First-principles data

Calculations on Mg2Si (dimagnesium silicide) (Fm-3m) with PET-MAD-S 1.6+D3(BJ) (machine-learned potential) yield a shear modulus (Hill average) of 51.44 GPa, a Young's modulus (Hill average) of 121.2 GPa, an elastic constant C11 of 132.7 GPa, an elastic constant C12 of 27.68 GPa, an elastic constant C44 of 50.75 GPa and a Poisson's ratio (Hill average) of 0.178. As measured, it has a shear modulus of 47.6 GPa (single crystal, isotropic average of measured single-crystal elastic constants), a Young's modulus of 117.7 GPa, a C11 of 121 GPa (300 K), a C12 of 22 GPa (single crystal, 298 K, adiabatic), a C44 of 46.4 GPa (sound velocities) and a Poisson's ratio of 0.18. With MACE-MPA-0 (machine-learned potential), we obtain for PdNi (C2/m) a bulk modulus of 171 GPa.